* hexagonal La2O3 (P-3m1), -1.6% biaxial strain in the (0001) plane: PBEsol calculated energy gap 3.78 eV; vs experiment: unstrained La2O3 (hexagonal, P-3m1): band gap 5.8 eV
* CoCdSb2S2 (Pm), -3% biaxial strain in the (001) plane: r2SCAN calculated energy gap 0.00 eV
* WMoSe2Te2 (P-6m2), +1% biaxial strain in the (0001) plane: r²SCAN+D3(BJ) calculated energy gap 0.29 eV
* Ga2AlN3 (P3m1), -0.75% biaxial strain in the (0001) plane: HSE06@PBE calculated energy gap 3.73 eV; vs experiment: Ga2AlN3 (alloy, P63mc): band gap 4.09 eV (film, photoluminescence peak)
* ScInN2 (C2/m), -2.25% biaxial strain in the (001) plane: PBE calculated energy gap 1.44 eV
* MgSnCSe (R3m), -1.6% uniaxial strain along [11-20]: LDA calculated energy gap 0.00 eV
* ordered Al0.5In0.5N (P3m1): GW (G0W0@PBEsol) calculated energy gap 1.78 eV; vs experiment: Al0.5In0.5N (alloy, wurtzite, P63mc): optical gap 2.56 eV (film, sputtered on sapphire, degenerate n-type 10^20-10^21 cm-3, Burstein-Moss shifted)
* Hf2S3O (P21), -2.4% biaxial strain in the (001) plane: HSE06@PBE calculated energy gap 2.35 eV
* Ti2NbMoN4 (P3m1), +1% uniaxial strain along [1-100]: WC calculated energy gap 0.00 eV
* VMoN2 (P3m1): PBEsol calculated energy gap 0.00 eV
* Nb3WMo3 (R3m): PBEsol calculated energy gap 0.00 eV
* HfSnO4 (P-4m2): HSE06 calculated energy gap 3.37 eV
* RuPtNi6 (Pmm2): r2SCAN calculated energy gap 0.00 eV
* ordered Al0.5Ga0.5As (P1): PBEsol calculated energy gap 0.95 eV
* Cu2ZnZrS4 (I-4): r²SCAN+SOC calculated energy gap 1.27 eV
* PbMg2SeTe2 (Imm2): PBEsol calculated energy gap 1.26 eV
* ordered In0.25Ga0.25Al0.5N (Cm), +2% biaxial strain in the (001) plane, other dimensions held: HSE06@PBE calculated energy gap 2.72 eV
* Janus SnSSe (P3m1), +0.8% biaxial strain in the (0001) plane: HSE06@PBE calculated energy gap 1.38 eV; vs experiment: SnSSe (alloy, P-3m1): band gap 1.59 eV (nanostructure, diffuse reflectance)
* ordered W0.5Mo0.5Se2, 2D sheet, +2% biaxial strain in its plane: HSE06 calculated energy gap 1.74 eV
* Sb2AlNP2 (P3m1): HSE06 calculated energy gap 0.00 eV
* cubic CsPbF3 (Pm-3m), +1.5% biaxial strain in the (001) plane, other dimensions held: HSE06@PBE calculated energy gap 3.79 eV
* Sn2Si6C5Ge3 (P3m1), +3% shear strain between [1-100] and [0001]: GFN1-xTB (tight binding) calculated energy gap 0.00 eV
* TaNbO5 (Pm), at 6 GPa: PBE calculated energy gap 2.02 eV
* LaYTi2O6 (R32), at 8 GPa: PBE calculated energy gap 0.00 eV
* PbGeO2 (P4mm): GW (G0W0@PBEsol) calculated energy gap 1.50 eV
* Si3GeO8 (C2), +2.25% shear strain between [010] and [001]: PBE0@PBE calculated energy gap 7.50 eV
* Ga4Te3Se (P3m1), +2.25% biaxial strain in the (0001) plane: PBE+D3(BJ) calculated energy gap 0.20 eV
* CuInCl4 (P2/m): HSEsol calculated energy gap 2.04 eV
* Zr5Al2C3 (R-3m), -0.8% uniaxial strain along [0001]: PBE calculated energy gap 0.00 eV
* Hf2ZrSnS8 (P2/m): r2SCAN calculated energy gap 0.26 eV
* GaTe, sheet: HSE06@PBE calculated energy gap 2.01 eV
* Ca2Ge (P63/mmc), at 8 GPa: WC calculated energy gap 0.00 eV